First-principles data

Fr2YAcS4 [R-3m, no. 166] by r²SCAN -> calculated VBM–CBM gap 2.62 eV
Li2Mg2HfSe5 [C2/m, no. 12] by HSE06 -> calculated VBM–CBM gap 2.13 eV
Ba2HfSnO6 [Fm-3m] by HSE06 -> calculated VBM–CBM gap 5.91 eV
NaLiO [Cmce] by r2SCAN+U -> calculated VBM–CBM gap 2.81 eV
K2ZnO2 [Ibam, no. 72] by G0W0 with spin-orbit coupling -> calculated VBM–CBM gap 4.61 eV
PbSnS2 [Pmn21] by HSE06 -> calculated VBM–CBM gap 0.10 eV; vs expt.: PbSnS2 (Pnma): optical gap 1.05 eV
Pt3Cd2Zn [P4/mmm, no. 123] by r²SCAN -> calculated VBM–CBM gap 0.00 eV
Li2GeO3 [Cmc21, no. 36] by HSE06 -> calculated VBM–CBM gap 5.70 eV; vs expt.: optical gap 6.0 eV
LiHF2 [R-3m, no. 166] by HSE06 -> calculated VBM–CBM gap 10.47 eV
Na2HgO2 [I4/mmm, no. 139] by G0W0 with spin-orbit coupling -> calculated VBM–CBM gap 3.41 eV
RuOs3AlSi3 [R3, no. 146] by r²SCAN -> calculated VBM–CBM gap 0.00 eV
Cs2AgAuCl6 [I4/mmm] by HSE06 -> calculated VBM–CBM gap 0.97 eV